First-principles data

Crystal  Symmetry  System  observed  Method  Remark  Volume per atom [Å³ per atom]
RbLiS  P4/nmm, #129  -  volume 23.67 Å³/atom (diffraction)  PET-OMAD-S (machine-learned potential)  -  22.9
NiAs-type NiS  -  -2.4% strain applied along the [1-100] axis  unstrained NiS (P63/mmc): volume 13.60 Å³/atom (diffraction)  r2SCAN meta-GGA  -  13.1
ZnTe  F-43m  -1.5% biaxial strain in the (110) plane  unstrained ZnTe (F-43m): volume 28.22 Å³/atom (diffraction)  rSCAN  -  27.7
2H-SnS2  P-3m1  -  -  r²SCAN+D3(BJ)  -  23.0
Ta2NbN3  P-6m2  -  -  DFT (PBEsol)  -  10.6
AlB2-type ScB<sub>2</sub>  P6/mmm, #191  -  volume 10.08 Å³/atom (diffraction)  DFT (PBE)  -  10.1
Heusler TiNi<sub>2</sub>Ga  -  -  volume 12.71 Å³/atom (diffraction)  r2SCAN meta-GGA  -  12.4
HfTiC  R3m, #160  -  -  PET-OMAD-S (machine-learned potential)  -  14.5
L11 PtCu  R-3m, #166  +1.5% strain applied along the [0001] axis  -  SevenNet-0 (machine-learned potential)  -  14.1
NiRhAl<sub>2</sub>  P4/mmm, #123  -  -  PET-OMAD-S (machine-learned potential)  -  12.5
zincblende BN  -  -  volume 5.91 Å³/atom (diffraction)  DFT (PBE)  -  6.0
rocksalt HfN  -  -  volume 11.53 Å³/atom (diffraction)  DFT-LDA  -  11.1
Sn2GeSi  P-4m2  +3% uniaxial strain along [001]  -  GFN1-xTB (tight binding)  -  28.1
NaCl-type KBr  -  -  volume 35.94 Å³/atom (diffraction)  DFT (PBEsol)  -  35.2
ordered In<sub>0.5</sub>Al<sub>0.5</sub>N  I-42d, #122  -  -  PET-OMAD-S (machine-learned potential)  -  12.7
2H-CuInO<sub>2</sub>  -  pressurized to 8 GPa  CuInO2 (R-3m) at ambient pressure: volume 13.60 Å³/atom (diffraction)  PET-MAD-S 1.6+D3(BJ) (machine-learned potential)  -  12.8
ordered Si<sub>0.5</sub>Ge<sub>0.5</sub>  P-3m1, #164  (0001) in-plane biaxial strain of +2%  -  DFT (PBEsol)  -  22.0
InAl<sub>2</sub>As<sub>3</sub>  I-4m2, #119  -  -  GFN1-xTB (tight binding)  doubtful: it relaxed to a cell whose proportions differ from the given one's by over 8%  23.0
ZrNbCN  P3m1, #156  -  -  SevenNet-l3i5 (machine-learned potential)  -  12.0
α-cristobalite SiO<sub>2</sub>  -  pressurized to 1.5 GPa  SiO2 (P41212) at ambient pressure: volume 14.27 Å³/atom (296 K, diffraction)  non-SCC DFTB (tight binding)  -  12.2
LuScP<sub>2</sub>O<sub>8</sub>  I-4m2, #119  -  -  PET-OMAD-S (machine-learned potential)  -  11.0
B1 RbBr  -  -  volume 40.65 Å³/atom (diffraction)  DFT (PBE)  -  43.2
L12 AlCu<sub>3</sub>  -  -  -  DFT (PBE)  -  12.5
rock-salt LaP  Fm-3m  -  volume 27.18 Å³/atom (diffraction)  DFT (PBEsol)  -  26.7